DFT results

According to SCAN, rhombohedral perovskite potassium niobium oxide (remark: doubtful) has a harmonic average of the effective mass of holes over crystal directions of 1.700 mₑ.
At the LDA level, PdNiSi (space group #216) shows a density of states at the Fermi level of 0.551 states/eV per atom, a mean Fermi velocity ⟨vF⟩ of 7.271 10⁵ m/s, a second-order elastic constant C11 of 207.8 GPa, a second-order elastic constant C12 of 177.7 GPa and a second-order elastic constant C44 of -7.69 GPa.
According to PBEsol, FeNiO₂ (space group #123) (-1.5% isotropic strain within the (001) plane) has an average volume per atom of 9 Å3/atom.
At the HSE06+D3(BJ)-ATM level, NaCa₂LaTi₄O₁₂ (space group #111) (-0.8% isotropic strain within the (100) plane) shows a theoretical bandgap of 3.4 eV.
According to MACE-MPA-0 (machine-learned potential), an isolated sheet of vanadium ditelluride has an average two-dimensional elastic modulus E2D of 44.16 N/m.
According to EAM (force field), hcp palladium (+2% isotropic strain within the (101̄0) plane) (remark: without LO-TO splitting) has a highest phonon wavenumber at q = 0 (without LO–TO splitting) of 186 cm⁻¹.
According to PBEsol, fcc platinum (at p = 12 GPa) has an average volume per atom of 14 Å3/atom. When Pt (Fm-3m) at ambient pressure is measured, the volume is 15.09 Å³/atom (diffraction).
According to SevenNet-0 (machine-learned potential), MnGa₄ (space group #229) has an average volume per atom of 18 Å3/atom.
At the SevenNet-0 (machine-learned potential) level, TiSn₃O₆ (space group #123) shows a formation energy per atom of -1.7 eV atom⁻¹.
At the GFN1-xTB (tight binding) level, ZrGeSi₄N₈ (space group #160) (-1% isotropic strain within the (112̄0) plane) shows a strain-induced change in total energy of 2.832 meV/atom and an average in-plane normal stress (+ tensile, − compressive) of -4.772 GPa.
At the PBEsol level, SnWO5 (space group I4mm) (remark: doubtful) shows an electron effective mass of 1.09 mₑ.
According to PBEsol, B₆N₅Sb (space group #8) has a DOS within ~0.4 eV of EF of 0.152 states/eV per atom.